Calculated properties

Stillinger-Weber (force field) predicts that ZnHg<sub>4</sub>SeTe<sub>4</sub> [R3m] has a volume of 31.4 Å³ per atom.

PET-OMAD-S (machine-learned potential) predicts that Ta<sub>2</sub>TiZrN<sub>4</sub> [Pmm2] (biaxially strained by +1% in the (001) plane) has a volume of 10.6 Å³ per atom.

r²SCAN gives Ti<sub>2</sub>NiFeO<sub>6</sub> [R3] a volume of 10.2 Å³ per atom.

MACE-MPA-0+D3(BJ) (machine-learned potential) predicts that C4H10NO5Re [Pca21] (at 0.5 GPa) has a volume of 9.6 Å³ per atom. Measurements on C4H10NO5Re (Pca21) at ambient pressure find a volume of 9.40 Å³/atom (100 K, diffraction).

MACE-MPA-0 (machine-learned potential) predicts that MnPd3Cu4 [Immm] has a volume of 13.7 Å³ per atom.

GGA-PBEsol predicts that ZrSrTeO<sub>6</sub> [P312] has a volume of 14.7 Å³ per atom.

r²SCAN+D3(BJ)+SOC gives BiIrS [P2<sub>1</sub>3] ([001] axis strained uniaxially by -1.2%) a volume of 19.3 Å³ per atom.

PET-MAD-S 1.6 (machine-learned potential) gives WSr<sub>3</sub>O<sub>6</sub> [Fm-3m] (under 3 GPa pressure) a volume of 14.9 Å³ per atom.

MACE-MPA-0 (machine-learned potential) gives ZrPt<sub>2</sub>TeSe<sub>5</sub> [Cm] a volume of 26.6 Å³ per atom.

r²SCAN+rVV10 predicts that Al<sub>5</sub>Cu<sub>2</sub>Ag<sub>2</sub>Ni [Cm] has a volume of 14.8 Å³ per atom.

PET-MAD-S 1.6 (machine-learned potential) gives Ga<sub>2</sub>PbPt<sub>2</sub> [P6<sub>3</sub>/mmc] a volume of 19.5 Å³ per atom.

SevenNet-l3i5+D3(BJ) (machine-learned potential) predicts that C<sub>4</sub>H<sub>6</sub>N<sub>4</sub>O<sub>3</sub>S<sub>2</sub> [P-1] has a volume of 10.7 Å³ per atom. Measurements on C4H6N4O3S2 (P-1) find a volume of 10.81 Å³/atom (100 K, diffraction).